Hf5CN4 (C2/m), ε_[010] = -0.5%, uniaxial
functional: PBE
average volume per atom: 11.8 A^3/atom

Ta2CN (P-6m2)
functional: SCAN
average volume per atom: 11.0 A^3/atom

Ga6AsSb5 (Cm)
functional: r2SCAN
average volume per atom: 27.8 A^3/atom

KNdVO4 (Pbcm)
functional: PBE+U
average volume per atom: 14.2 A^3/atom

ordered InSb0.5P0.5 (P-4m2)
functional: r2SCAN+D3(BJ)-ATM
average volume per atom: 29.9 A^3/atom

ordered Sc0.5Al0.5N (Pna21), (100) biaxial strain, ε = -1.5%
functional: SevenNet-0 (machine-learned potential)
remark: doubtful: it relaxed to a cell whose proportions differ from the given one's by over 8%
average volume per atom: 12.2 A^3/atom

BiGaO3 (R-3c)
functional: PBE+D3
average volume per atom: 12.1 A^3/atom

Fe2Co2Au3 (I4mm)
functional: PET-OMat-S (machine-learned potential)
average volume per atom: 14.4 A^3/atom

wurtzite BP
functional: r2SCAN+D3(BJ)
average volume per atom: 11.6 A^3/atom
lab value: BP (F-43m): volume = 11.68 Å³/atom (diffraction)

La3YAl4O12 (Im-3m), under an applied pressure of 6 GPa
functional: PBEsol
average volume per atom: 10.3 A^3/atom

Ge3Si11 (R3m), +0.5% uniaxial strain along [0001]
functional: PBEsol
average volume per atom: 20.6 A^3/atom

CoRu3Si8 (Pmmm)
functional: PBEsol
average volume per atom: 14.0 A^3/atom

Li9Ge4 (P63/mmc), ε_[0001] = +1.2%, uniaxial
functional: PBE
average volume per atom: 16.1 A^3/atom
lab value: unstrained Li9Ge4 (Cmcm): volume = 16.61 Å³/atom (diffraction)

Ga2CS (P3m1)
functional: PBE
remark: doubtful
average volume per atom: 16.9 A^3/atom

ThZr2O6 (P-31m)
functional: SevenNet-0 (machine-learned potential)
average volume per atom: 14.6 A^3/atom

hexagonal Pd2Ge (P-62m), +3% biaxial strain in the (0001) plane
functional: PBEsol
average volume per atom: 14.7 A^3/atom

ZrSnSSe3 (P3m1), (0001) biaxial strain, ε = -2.4%
functional: r2SCAN+D3(BJ)
average volume per atom: 24.3 A^3/atom

Sc2Ni2SnTe (R3m)
functional: PET-OMat-S (machine-learned potential)
average volume per atom: 19.2 A^3/atom

Na2HgGeO4 (Pmm2), at 3 GPa
functional: PBE
average volume per atom: 12.1 A^3/atom

Nb3V3Sn2 (R32), (0001) biaxial strain, ε = -0.8%
functional: MACE-MPA-0 (machine-learned potential)
average volume per atom: 17.3 A^3/atom

TiSi2O6 (C222)
functional: PET-MAD-S 1.6 (machine-learned potential)
average volume per atom: 15.6 A^3/atom

NiCu2Al (R-3m)
functional: PBEsol
average volume per atom: 11.9 A^3/atom

Ga2AlPAs2 (P3m1), (11-20) biaxial strain, ε = -0.75%
functional: PBEsol
average volume per atom: 21.6 A^3/atom

BaCuHfO4 (I4mm), under an applied pressure of 8 GPa
functional: PET-OMAD-S (machine-learned potential)
average volume per atom: 12.5 A^3/atom

CoNi3Si8 (Pmmm), (001) biaxial strain, ε = +2%
functional: PBE
average volume per atom: 13.5 A^3/atom

TaSi2CGe2 (P3m1)
functional: PET-OMat-S (machine-learned potential)
average volume per atom: 18.1 A^3/atom

Rb3FeSn2O7 (C2/c)
functional: PBE+U
average volume per atom: 21.9 A^3/atom

Ta (Pm-3n)
functional: r2SCAN
average volume per atom: 18.6 A^3/atom
lab value: Ta (P-421m): volume = 18.41 Å³/atom (diffraction)

AuAg2In (P3m1)
functional: PET-OMat-S (machine-learned potential)
average volume per atom: 19.6 A^3/atom

VS2 (P42/mnm)
functional: PBEsol
average volume per atom: 16.8 A^3/atom

rock salt LiBr
functional: r2SCAN
average volume per atom: 20.3 A^3/atom
lab value: volume = 20.81 Å³/atom (diffraction)

Fe2CoNi (Imm2)
functional: PBE
average volume per atom: 11.3 A^3/atom